1. Co7Ni in P-6m2: DFT-r2SCAN maximum magnetic moment on an individual atom 1.93 μ_B, μ0M 1.80 T, abs((N_↑ − N_↓)/(N_↑ + N_↓)) at EF 66 %, ferromagnetic stabilization energy relative to the lowest competing magnetic order 141 meV per magnetic atom
2. MgSnO3(0001) in R3c: DFT-r2SCAN (remark: may be polar) surface energy 1.80 J/m²
3. W4Ga2C3 in P6_3/mmc: DFT-r2SCAN formation energy 0.04 eV atom⁻¹
4. BiInHf2O8 in P2: DFT-HSE06 calculated min. direct gap 2.91 eV
5. ZrGaAlGe in I-4m2: DFT-r2SCAN magnetization M 0.00 μB per atom
6. Cs5AgP2 in P6_3/mmc: DFT-r2SCAN density 4.19 g/cm3, decomposition energy ΔEd (compound minus competing phases) -7 meV per atom, atomization energy per atom 2.00 eV atom⁻¹
7. CsHf4Nb4Si8Sb4Te4 in Cmmm: r2SCAN+rVV10 Wulff-shape surface energy Σγ_hkl A_hkl/ΣA_hkl 0.69 J/m², fraction of the Wulff shape covered by the predominant {hkl} family 64 %, degree of flatness of the equilibrium particle shape 3.82, elongation of the equilibrium crystal shape 1.01, sphericity (Wulff construction) 0.70, formation energy of a 5 nm nanoparticle -0.520 eV atom⁻¹
8. Ti4W5Re3Au3 in I4mm: DFT-r2SCAN magnetization M 0.00 μB per atom
9. Ni7Al2O10 in Pmma: r2SCAN+U bulk elastic modulus 207 GPa
10. 1T-NbTe2: r2SCAN+D4 formation energy -0.52 eV atom⁻¹
11. 2H-MoTe2 in P6_3/mmc: optB86b-vdW formation energy -0.25 eV atom⁻¹ [measured: MoTe2 (P21/m): formation enthalpy = -84 kJ/mol (powder, 298.15 K, quoted from O'Hare and Hope)]
12. Cr5O12(100) in Pbcn, on: cation: r2SCAN+U E_ads(H2O) on a metal or metalloid ion -1.17 eV, E_ads(NH3) on a metal or metalloid ion -1.69 eV, adsorption energy difference (H2O minus NH3) at a metal or metalloid cation site 0.52 eV